PW91 run on Hf1 S4 V1, free-standing 2D crystal finished: magnetic moment = 0.17 μB/atom
PBE+D3(BJ) run on hexagonal Ca1 Cu5 in No. 191 finished: volume = 14.4 Å³/atom
PBE+D3 run on monoclinic C1 Ge8 Si3 in No. 6 finished: volume = 20.6 Å³/atom
PBE+U run on monoclinic Cr1 F5 Ni1 in No. 15 finished: magnetic moment = 0.71 μB/atom
DFT-r2SCAN run on cubic Cr1 F6 K2 Tl1 in No. 225 finished: largest spin moment on one atom = 2.880 μB
PET-OMat-S (machine-learned potential) run on TaNbO5 in Pm finished: volume = 14.3 Å³/atom
optB88-vdW run on tetragonal Ge2 Si2 V1 W1 in No. 123 finished: density of states within about 0.2 eV of the Fermi level = 0.368 states/eV per atom
DFT-r2SCAN run on trigonal C3 Ge2 Sn1 in No. 156 finished: volume = 13.7 Å³/atom
HSE06@PBE run on monoclinic O4 Pb3 Zn1 in No. 8 finished: theoretical smallest direct gap = 1.587 eV
SCAN run on tetragonal Al2 O6 Pb1 Zr1 in No. 123 finished: bulk modulus = 222 GPa
DFT-r2SCAN run on rhombohedral O2 Sn1 Zn1 in No. 166, at 12 GPa finished: density of states within about 0.2 eV of the Fermi level = 0.122 states/eV per atom
BLYP run on tetragonal Au2 Li1 Rb1 in No. 123, at 2 GPa finished: density of states within about 0.2 eV of the Fermi level = 0.170 states/eV per atom
DFT-HSE06 run on Sn2GeSiO8 in P2/m finished: theoretical band gap = 3.30 eV
DFT-PBEsol run on orthorhombic Bi2 Sr1 in No. 63 (remark: doubtful) finished: density of states within about 0.2 eV of the Fermi level = 0.394 states/eV per atom
MACE-MPA-0 (machine-learned potential) run on trigonal Cu2 Ga1 O4 Y1 in No. 164 finished: volume = 13.8 Å³/atom
DFT-PBE run on rock salt SnSb finished: Poisson's ratio (Hill average) = 0.271, longitudinal speed of sound in a polycrystal = 3.580 km/s, transverse speed of sound in a polycrystal = 2.006 km/s, elastic Debye temperature = 213.4 K [measured: SnSb (rhombohedral, incommensurately modulated superlattice, R-3m): Debye temperature 208 K (calorimetric, specific heat)]